According to HSE06 hybrid DFT, SnCsI2Cl (#8) has a calculated VBM–CBM gap of 1.04 eV.
At the r2SCAN+U level, MnCr5O16 (P-1) (element: Li) shows a mean binding energy of lithium atoms occupying interstitial voids of 4.71 eV per atom, an average lithium insertion voltage of 4.71 V, a volume expansion upon Li insertion of -7.1 %, a moles of Li atoms taken up per mole of host formula units of 1 and an energy of the Li-filled structure relative to competing phases of 20 meV atom⁻¹.
At the r2SCAN meta-GGA level, HfN (#221) shows a largest atomic magnetic moment of 0.24 μB, a volume magnetization μ_0M of 0.08 T, a Fermi-level spin polarization magnitude of 41 % and a lowest energy among non-FM spin configurations, referenced to FM of 10 meV per magnetic atom.
At the HSE06 hybrid DFT level, MnF3 (#15) shows a HSE06 band gap of 2.38 eV.
According to r2SCAN meta-GGA, CuPa2O6 (P21/c) has a crystal density of 9.20 g/cm^3 and an energy of cohesion of 6.86 eV per atom.
At the r2SCAN meta-GGA level, rhombohedral ScF3 (#167) shows a V/N of 16.0 A^3/atom. In the lab, ScF3 (Pm-3m) shows a volume of 16.15 Å³/atom (300 K, diffraction).
According to r2SCAN+U, FeLiO2 (#12) has a formation enthalpy of -1.94 eV per atom. Experimentally, FeLiO2 (cubic, Fm-3m) has a formation enthalpy of -769 kJ/mol (298 K).
At the r2SCAN meta-GGA level, Ca2PdCuAs2 (P-6m2) (no spin) shows a V/N of 20.9 A^3/atom.
According to r2SCAN+rVV10, Ga3IrSe3 (Cm) has a formation enthalpy of -0.61 eV per atom.
At the r2SCANh level, MgLiNaSe2 (#156) shows a net magnetization of 0.00 μB per atom.
At the r2SCAN+rVV10 level, Fe6Mn2O11 (#1) shows a net magnetization of 0.11 μB per atom.
According to r2SCAN meta-GGA, Nb5Sr2O9 (#123) has a V/N of 13.0 A^3/atom. Measurements on it find a volume of 12.91 Å³/atom (293 K, diffraction).
According to r2SCAN meta-GGA, HfMnF6 (#148) has a crystal density of 4.50 g/cm^3, an E_hull (compound itself excluded from the hull) of 0 meV atom⁻¹ and an energy of cohesion of 5.49 eV per atom. Measurements on HfMnF6 (Fm-3m) find a density of 4.25 g/cm³ (X-ray density, X-ray powder diffraction).
According to r2SCAN meta-GGA, MnCoP2 (Pmn21) (remark: the magnetic order is undecided) has a largest atomic magnetic moment of 0.75 μB, a volume magnetization μ_0M of 0.00 T, a Fermi-level spin polarization magnitude of 0.0 % and a lowest energy among non-FM spin configurations, referenced to FM of -14 meV per magnetic atom.
At the r2SCAN+U level, MoCsCl4 (#38) shows a net magnetization of 0.00 μB per atom.
According to DFT (PBE), RbAu (P63/mmc) has a crystal density of 4.19 g/cm^3, an E_hull (compound itself excluded from the hull) of 60 meV atom⁻¹ and an energy of cohesion of 2.12 eV per atom. In experiments on RbAu (CsCl type, Pm-3m), the density is 6.78 g/cm³.
According to a learned potential, Cd3LiKS4 (#160) (pair: Cd Li) has an energy cost of the most favorable two-atom site exchange (ML potential) of -0.02 eV and a ML-potential energy of the most stable other small-cell ordering relative to this one of -3 meV atom⁻¹.
According to r2SCAN meta-GGA, AlFe3C (#166) has a formation enthalpy of -0.03 eV per atom.
At the r2SCAN meta-GGA level, Na2CdO2 (Pnc2) shows a net magnetization of 0.00 μB per atom.
According to HSE06 hybrid DFT, CaAs2O6 (#162) has a calculated VBM–CBM gap of 5.78 eV.
According to DFT (PBE), Sn5Pd10Zr3Tm2 (#166) has a V/N of 18.7 A^3/atom.
According to DFT (PBE), CaO2H2 (Pnma) has a crystal density of 2.06 g/cm^3, an E_hull (compound itself excluded from the hull) of 9 meV atom⁻¹ and an energy of cohesion of 4.41 eV per atom. Experiment gives CaO2H2 (P-3m1) a cohesive energy of 2097.9 kJ/mol (298 K, standard enthalpy of atomisation). Experiment gives CaO2H2 (hexagonal, P-3m1) a density of 2240 kg/m³, or 2.24 g/cm³ (298 K).
According to an optimally tuned hybrid (PBE-based), PtRb2S2 (#71) has a tuned short-range Fock exchange fraction α of 27.4 % and a spread of the Wannier function used for tuning of 2.29 Å².
At the r2SCAN linear response, Monte Carlo level, Fe2Sr3O5Cl2 (#139) shows a linear-response Néel temperature T_N of 546 K. Experiment gives it a Néel temperature of 590 K (by neutron diffraction, on a powder).